[HSE06 hybrid DFT] Ca2AgAuAs2 [P-6m2], (11-20) surface, 8.8 Å film: theoretical lowest direct band-gap energy E_dir = 1.102 eV
[HSE06 hybrid DFT] Na4OI2 [I4/mmm], (100) surface, 11.6 Å film: theoretical lowest direct band-gap energy E_dir = 3.303 eV
[HSE06+D3(BJ)] W₂ZrO₈ [P3̄m1, no. 164]: theoretical lowest direct band-gap energy E_dir = 4.931 eV, hole effective mass (harmonic mean over directions) = 2.822 m₀; vs expt.: W2ZrO8 (P213): band gap = 4.0 eV
[DFT (PBEsol)] KInSbH [R3m]: theoretical lowest direct band-gap energy E_dir = 0.839 eV